DFT results

PBEsol gives anhydrous lithium hydroxide [#160] (uniaxial strain ε = -3% along [0001]) a static dielectric constant κ of 8.
CHGNet 0.3.0 (machine-learned potential) predicts that Hf3 Nb1 O8 [#38] (+2.25% biaxial (001) strain at constant perpendicular cell length) has a strain energy per atom of 17.19 meV atom⁻¹ and a mean biaxial stress (tension positive) of 10.34 GPa.
MS2 gives Hf2 Nb3 [#69] ((100) in-plane biaxial strain of +1.5%) a D(E) averaged from about 0.2 eV below to about 0.2 eV above EF of 1.552 states/eV per atom.
PBEsol gives LaYAl2O6 [R32] (+1.2% uniaxial strain along [0001]) a length of lattice vector a of 5.309 Å, a unit-cell edge length c of 13.03 Å, a mass per unit volume of 5.916 g/cc, an average nearest-neighbour interatomic distance of 1.989 Å, a shortest La–neighbor distance in the first coordination shell of 2.390 Å and a d_max from La to its first coordination shell of 2.390 Å.
MACE-MPA-0 (machine-learned potential) gives B1 Li1 Se2 [#156] a lowest optical-branch frequency at the BZ center (negative for an imaginary mode) of 76.58 cm⁻¹.
non-SCC DFTB (tight binding) gives carborundum [#38] a lowest optical-branch frequency at the BZ center (negative for an imaginary mode) of 252.8 cm⁻¹.
PBEsol gives alpha-LiFeO2-type lithium indate ((001) in-plane biaxial strain of +2.4%) a static dielectric constant κ of 26.
PBE+D3(BJ) gives P2 Te3 [#62] ((100) in-plane biaxial strain of -1%) a strain energy per atom of 1.682 meV atom⁻¹ and a mean biaxial stress (tension positive) of -0.931 GPa.
GFN1-xTB (tight binding) gives h-boron nitride [#194] (at p = 4.5 GPa) an effective mass of electrons of 0.49 m0.
When WS2 (P63/mmc) is measured, the smallest direct gap is 1.97 eV (roughly, as the A exciton's energy, at an unstated temperature, by spectroscopic ellipsometry, on exfoliated multilayer flakes). GLLB-SC gives tungsten(IV) sulfide [#194] (uniaxial strain ε = +1.5% along [1-100]) a calculated minimum direct band gap of 2.087 eV.
PBEsol predicts that MgZn2O3 [I-4m2] (-2.4% biaxial strain in the (001) plane) (remark: without LO-TO splitting) has a top zone-centre optical mode of 602 cm⁻¹.
PBE gives Mn1 Nb1 P2 [#164] (at p = 4.5 GPa) a net spin moment of 0.5 μB per atom.
PBE+D3 gives a nanosheet of tin(II) oxide (biaxial in-plane strain ε = -1.6%) (remark: without LO-TO splitting) a top zone-centre optical mode of 545 cm⁻¹.
PBEsol predicts that a nanosheet of Al1 Ga1 Te2 (biaxial in-plane strain ε = -1.6%) has an average nearest-neighbour interatomic distance of 2.562 Å, a thickness between the outermost atoms of 5.107 Å, a shortest Al–neighbor distance in the first coordination shell of 2.474 Å and a d_max from Al to its first coordination shell of 2.650 Å.
PBE gives C1 Ge1 Si1 Sn1 [#156] (at p = 16 GPa) a volume of 16 Å³ per atom.
r2SCAN+D3(BJ) predicts that O2 Sn1 Zn1 [#129] has a directional harmonic mean hole mass ⟨1/mh*⟩⁻¹ of 0.604 m0.
vdW-DF2 predicts that Ga1 In2 Lu1 O6 [#146] has a calculated minimum direct band gap of 1.966 eV.
PBEsol predicts that gold diantimonide [#225] (at the lattice parameters of AuGa2) has an average nearest-neighbour interatomic distance of 2.634 Å and a Sb-site bond length averaged over the 4 nearest neighbours of 2.634 Å.
r2SCAN gives Co1 Ge1 Ir1 Si1 [#4] (uniaxial strain ε = +1% along [001]) a volume of 13 Å³ per atom.
PET-MAD-S 1.6 (machine-learned potential) predicts that C1 Hf2 N3 Ti2 [#166] has a volume of 11 Å³ per atom.
PBE+D3(BJ) predicts that Mo3 S5 Se3 W1 [#6] (+3% strain along [010], no Poisson relaxation) has an average nearest-neighbour interatomic distance of 2.432 Å, a shortest S–neighbor distance in the first coordination shell of 2.391 Å and a d_max from S to its first coordination shell of 2.431 Å.
revPBE+D3(BJ) predicts that aluminium nitride (uniaxial strain ε = +1% along [11-20]) has a directional harmonic mean hole mass ⟨1/mh*⟩⁻¹ of 0.632 m0, a strain energy per atom of 0.969 meV atom⁻¹ and a uniaxial stress (+ tensile, − compressive) of 3.020 GPa.
PBEsol predicts that Co7 Mo3 Nb2 W1 [#160] has a net spin moment of 0.1 μB per atom.
PBE gives Ag1 Na1 O1 [#139] (uniaxial strain ε = +2% along [001]) a strain averaged over the two transverse directions of -0.340 %.
r2SCAN gives Mg2 Se3 Te3 Zn4 [#156] an effective mass of electrons of 0.17 m0.
PBE predicts that C1 Ti3 Tl1 [#221] has a volume of 15 Å³ per atom.
r2SCAN+rVV10 predicts that Ag1 Te2 Tl1 [#119] has a mean Fermi speed of 8.891 10⁵ m/s.
rev-vdW-DF2 predicts that W3MoSe8 [P-6m2] (+3% uniaxial strain along [11-20]) (remark: doubtful) has an effective mass of electrons of 0.61 m0.
Stillinger-Weber (force field) predicts that Cd1 S6 Zn5 [#156] (at p = 1.5 GPa) has a volume of 20 Å³ per atom.
PBEsol gives CuPt-ordered InGaAs2 [R3m] (-1.5% biaxial strain in the (0001) plane) a length of lattice vector a of 4.097 Å, a unit-cell edge length c of 20.61 Å, a mass per unit volume of 5.558 g/cc, an average nearest-neighbour interatomic distance of 2.493 Å, a shortest As–neighbor distance in the first coordination shell of 2.455 Å and a d_max from As to its first coordination shell of 2.626 Å.
PBE gives Si4 Ti3 Zr1 [#6] a mass per unit volume of 4.594 g/cc, an average nearest-neighbour interatomic distance of 2.518 Å, a length of lattice vector a of 5.099 Å, a lattice parameter b of 3.687 Å, a unit-cell edge length c of 6.676 Å and a lattice angle β of the conventional cell of 90.61 deg.
PBEsol predicts that ZrTiSiGe [Pm] (-1.5% biaxial strain in the (001) plane) has a D(E) averaged from about 0.2 eV below to about 0.2 eV above EF of 0.283 states/eV per atom, a strain energy per atom of 6.590 meV atom⁻¹ and a mean biaxial stress (tension positive) of -3.978 GPa.